{"formula": "LiLaAg2P2", "sg": "P-3m1", "xc": "HSE06 hybrid DFT", "theoretical electronic band gap [eV]": 0.53}
{"formula": "AgIn5Se8", "sg": "P-42m", "xc": "DD-r²SCANH with spin-orbit coupling", "theoretical electronic band gap [eV]": 1.40, "experiment": "band gap = 1.1 eV (polycrystal, UV-vis absorption edge)"}
{"formula": "As2TeSeS", "sg": "P1", "xc": "r²SCAN+D4", "theoretical electronic band gap [eV]": 1.41}
{"formula": "nickel chromate", "sg": "Cmcm", "xc": "r²SCAN+rVV10", "theoretical electronic band gap [eV]": 1.56}
{"formula": "Y2Pt3Be2", "sg": "Pbam", "xc": "r2SCAN meta-GGA", "theoretical electronic band gap [eV]": 0.00}
{"formula": "NaTaF6", "sg": "R-3", "xc": "r2SCAN meta-GGA", "theoretical electronic band gap [eV]": 7.27}
{"formula": "TlAgS", "sg": "C2/m", "xc": "HSE06 hybrid DFT", "theoretical electronic band gap [eV]": 1.15}
{"formula": "RbTlPb2S3", "sg": "P-1", "xc": "HSE06 hybrid DFT", "theoretical electronic band gap [eV]": 2.04}
{"formula": "Hg2TeBr6", "sg": "P1", "xc": "HSE06 hybrid DFT", "theoretical electronic band gap [eV]": 1.29}
{"formula": "CeNi4In", "sg": "F-43m", "xc": "r2SCAN meta-GGA", "theoretical electronic band gap [eV]": 0.00}
{"formula": "Ca5Y4Te11", "sg": "R-3m", "xc": "HSE06 hybrid DFT", "theoretical electronic band gap [eV]": 1.77}
{"formula": "CrF3", "sg": "Im-3", "xc": "r²SCAN+U", "theoretical electronic band gap [eV]": 3.40}